Task: estimate the MACE-MPA-0 (machine-learned potential) result for MgZn4HgO6 in C2 (remark: doubtful: the cell and its end members may not have kept one structure).
Answer: formation energy referenced to the C2/m phases of Mg5HgO6 and Zn5HgO6 2.844 meV atom⁻¹

Task: estimate the mBEEF result for sphalerite-type CdSe (under uniaxial strain of +1% in the [110] direction).
Answer: total energy per atom referenced to zero strain 0.321 meV atom⁻¹ and axial stress under uniaxial loading (tensile positive) 0.519 GPa

Task: estimate the rVV10 result for GeBi4STe6 in P-3m1.
Answer: min. optical phonon freq. at Γ (imag. as negative) 14.94 cm-1

Q: What does SevenNet-l3i5 (machine-learned potential) give for NbRhCo2 in P4/mmm, tetragonal?
A: The incompressibility is 207 GPa.

Q: What does PET-OMat-S (machine-learned potential) give for Al5P3As2 in R3m, rhombohedral?
A: The formation energy is -0.56 eV per atom.

Task: estimate the r2SCAN meta-GGA result for Ag5Al in P4/mmm, tetragonal (under 3 GPa pressure).
Answer: volume 16.5 Å3/atom

Task: estimate the TM result for AuIn2 in I4/mcm, tetragonal.
Answer: volume 21.5 Å3/atom
As measured, AuIn2 (Fm-3m) has a volume of 22.91 Å³/atom (diffraction).

Task: estimate the DFT (PBEsol) result for CsRbAuCl in R3m, rhombohedral.
Answer: mean high-frequency relative permittivity 3.158, direction-averaged n(0) 1.777 and extraordinary minus ordinary refractive index -0.046

Q: What does DFT-LDA give for Au5Ni in P4/mmm, tetragonal?
A: The mean density of states in a window of roughly ±0.2 eV centred on EF is 0.432 states/eV per atom.

Task: estimate the DFT (PBEsol) result for FeNi3Al4 in P4/mmm, tetragonal (-1.2% biaxial strain parallel to (100)).
Answer: volume 11.5 Å3/atom

Q: What does DFT-LDA give for PdAuIn2 in P-3m1, trigonal (-3% biaxial strain parallel to (0001))?
A: The theoretical Eg is 0.00 eV.

Task: estimate the MS-PBEl result for Mo2GeSi3 in Amm2, orthorhombic.
Answer: theoretical Eg 0.00 eV

Task: estimate the SG4 result for Na4BaBi2 in R-3m.
Answer: formation energy -0.51 eV per atom

Q: What does PET-MAD-S 1.6 (machine-learned potential) give for NaAuF2 in P21/m, monoclinic (remark: doubtful)?
A: The highest Γ-point phonon frequency of the simulation cell is 358.9 cm-1.

Task: estimate the optB88-vdW result for PbGa2S2Se2 in Cccm, orthorhombic.
Answer: me* 0.36 m_e

Task: estimate the DFT (PBEsol) result for BAl4As4Sb in Imm2, orthorhombic (remark: without LO-TO splitting).
Answer: top zone-centre optical mode 552 cm-1

Task: estimate the PET-OMat-S (machine-learned potential) result for Cu3Au-type Ni3Mn (at the lattice parameters of Ni3Pd) (remark: without LO-TO splitting).
Answer: top zone-centre optical mode 251 cm-1

Q: What does RPA@r²SCAN give for HfV3C4 in Pm-3m, cubic?
A: The formation energy is -0.49 eV per atom.

Task: estimate the r2SCAN meta-GGA result for Be2SeTe in I-42d, tetragonal (+2.25% biaxial strain parallel to (100)).
Answer: static dielectric constant 8.2

Q: What does DFT (PBEsol) give for HgBe3Se3Te in P3m1, trigonal?
A: The volume is 20.8 Å3/atom.

Task: estimate the DFT-LDA result for HfGeO4 in Pmmm.
Answer: volume 10.9 Å3/atom
As measured, HfGeO4 (I41/a) has a volume of 10.34 Å³/atom (diffraction).

Task: estimate the DFT (PBEsol) result for Rb2NaZrOF5 in I4mm, tetragonal.
Answer: incompressibility 39 GPa

Q: What does LAK give for Pt3Ga in Pm-3m, cubic (at the lattice parameters of Pt3Pb)?
A: The theoretical Eg is 0.00 eV.

Q: What does r2SCAN meta-GGA give for Ba4N2HBr in R-3m (+0.75% biaxial strain in the (0001) plane)?
A: The volume is 26.9 Å3/atom.

Q: What does AK13 give for Ag2Al2Se3Te in C2?
A: The me* is 0.25 m_e.

Q: What does r2SCAN meta-GGA give for NiAs-type AlAs in P63/mmc (+1.2% biaxial strain in the (0001) plane)?
A: The min. optical phonon freq. at Γ (imag. as negative) is 153.8 cm-1.

Task: estimate the r2SCAN meta-GGA result for Ti5Pt3 in Cmmm, orthorhombic.
Answer: mean density of states in a window of roughly ±0.2 eV centred on EF 1.139 states/eV per atom

Q: What does HISS+SOC give for Ti3C2Ge in P63/mmc?
A: The mean density of states in a window of roughly ±0.4 eV centred on EF is 0.251 states/eV per atom.

Q: What does r²SCAN+D3(BJ)-ATM give for wurtzite GaP in P63mc (+1.5% biaxial strain in the (10-10) plane)?
A: The static dielectric constant is 11.3.
Experiment gives unstrained GaP (cubic, F-43m) a static permittivity of 11.1.

Task: estimate the r2SCAN meta-GGA result for AgCu2Al in P4/mmm, tetragonal.
Answer: formation energy -0.07 eV per atom

Q: What does DFT (PBEsol) give for Cs4TlI3Cl2 in P1, triclinic?
A: The incompressibility is 11 GPa.

Q: What does DFT (PBEsol) give for V3Rh5 in Amm2, orthorhombic?
A: The formation energy is -0.38 eV per atom.